Calculations on Ir substituting for Zn in ZnO2 (Pa-3) (1 in 8) with HSE06 yield a calculated width of the largest electronic gap close to EF of 1.968 eV, a calculated E_gap (HOMO-LUMO) of 0.000 eV, a total spin magnetic moment of the cell of 1 μ_B and a maximum spin magnetic moment on a single atom of 0.083 μ_B. In experiments on ZnO2 (Pa-3), the band gap is 4.6 eV (nanostructure, optical absorption).
Calculations on a neutral Ta monovacancy in TaW4 (I4/m) (25-atom simulation cell, Ta-rich chemical potentials) with PBEsol yield a formation energy of 4.82 eV.
With HSE12, we obtain for neutral antisite Cu on the Pb sublattice in CuPbAsO4 (P-1) (28-atom simulation cell) a calculated width of the largest electronic gap close to EF of 2.035 eV, a calculated E_gap (HOMO-LUMO) of 1.614 eV, a total spin magnetic moment of the cell of 1 μ_B and a maximum spin magnetic moment on a single atom of 0.825 μ_B.
Calculations on the (100) facet of Co2PtNi8 (C2/m) (6.1 Å thick film) with PBEsol yield a surface energy σ of 3.00 J/m^2.
With PBEsol, we obtain for the (110) surface of Ni3CuAl2 (P4/mmm) (6.1 Å film) a work function φ of 4.97 eV.
Calculations on the (010) facet of ZrAuAl2 (Cmcm) (15.3 Å thick film) with r2SCAN yield a surface energy σ of 1.73 J/m^2.
Calculations on MoNi7 (P-6m2) with r2SCAN yield a N(E) within ~0.4 eV of EF of 1.380 states/eV per atom.
Calculations on a neutral Rh-on-Ni antisite in HfIrRhNi (Pmmm) (32-atom cell) with r2SCAN yield a mean radial shift ⟨Δr⟩ of the defect's first neighbours (negative if inward) of 0.020 angstrom and a maximum host-atom displacement of 0.031 angstrom.
With LAK, we obtain for a neutral Fe interstitial in Na2FeSe2 (Ibam) (30-atom simulation cell) (remark: not the ground state) a total spin magnetic moment of the cell of 26 μ_B and a maximum spin magnetic moment on a single atom of 3.401 μ_B.
Calculations on the (100) facet of MgNiP (P4/nmm) (7.5 Å thick film) with PBEsol yield a work function φ of 4.29 eV.
With r2SCAN, we obtain for the (001) facet of TiV5W6 (Immm) (19.5 Å thick film) a N(E) within ~0.2 eV of EF of 0.968 states/eV per atom.
Calculations on Pd3Pb (R-3m) with PBEsol+DMFT yield a calculated bandgap of 0.00 eV.